DFT results

V2Ir (space group Fd-3m) / MACE-MPA-0 (machine-learned potential) / average volume per atom 13 Å^3/atom
La2NiCuGe2 (space group P-6m2, hexagonal) / DFT-PBEsol / average volume per atom 21 Å^3/atom
In2Te (space group Fmm2, orthorhombic) / DFT-PBEsol / average volume per atom 29 Å^3/atom
MoGe2 (space group P6222), -1.5% biaxial strain in the (0001) plane / DFT-PBEsol / average volume per atom 15 Å^3/atom; vs experiment: unstrained MoGe2 (Pnma): volume = 15.65 Å³/atom (diffraction)
Pb3CdS2Se2 (space group R-3m, rhombohedral) / DFT-r2SCAN / average volume per atom 26 Å^3/atom
Ni2Al (space group I4/mmm, tetragonal) / DFT (LDA) / average volume per atom 11 Å^3/atom
AuGaGeSe4 (space group I-4, tetragonal) / DFT-PBEsol / average volume per atom 24 Å^3/atom
La5Bi4As (space group Immm, orthorhombic) / DFT-r2SCAN / average volume per atom 35 Å^3/atom
Ba2EuSb2 (space group P-3m1) / DFT-HSE06 / average volume per atom 42 Å^3/atom
YHfFe2CGe2 (space group Cm, monoclinic) / SG4 / average volume per atom 15 Å^3/atom
Ag3Sn (space group Fm-3m) / DFT-r2SCAN / average volume per atom 19 Å^3/atom; vs experiment: Ag3Sn (Pmmn): volume = 18.49 Å³/atom (diffraction)
NiAs-type TiSe / DFT-PBEsol / average volume per atom 16 Å^3/atom; vs experiment: volume = 17.06 Å³/atom (diffraction)